In4HgSeTe2 (P2/m) (at 1 GPa) was studied in r2SCAN, where its theoretical band gap equals 0.0 eV.

rhombohedral CaSc2ZrO6 (R3) (at a pressure of 5 GPa) was studied in HSE03, where its theoretical band gap equals 5.9 eV.

Within rVV10, tetragonal ZrTe (P4/nmm) ((001) biaxial strain, ε = -2.4%) is found to have a theoretical band gap of 0.0 eV.

Within HSE06, orthorhombic Co4Al2InGe (Pmmm) is found to have a theoretical band gap of 0.0 eV.

tetragonal Cs2MoF5 (P4/mmm) ((001) biaxial strain, ε = +0.75%) was studied in r2SCANh (remark: not the ground state), where its theoretical band gap equals 3.1 eV.

Within r2SCAN, orthorhombic La2Al3Ge (Pmm2) is found to have a theoretical band gap of 0.0 eV.

monoclinic ordered Sn0.25Ge0.75S (Pm) was studied in rVV10, where its theoretical band gap equals 1.1 eV. As measured, Sn0.25Ge0.75S (Pnma) has a band gap of 1.4 eV (nanostructure, diffuse reflectance).

MgAl2O4 (Cmcm) (+2.25% uniaxial strain along [100], other dimensions held) was studied in HISS, where its theoretical band gap equals 8.2 eV.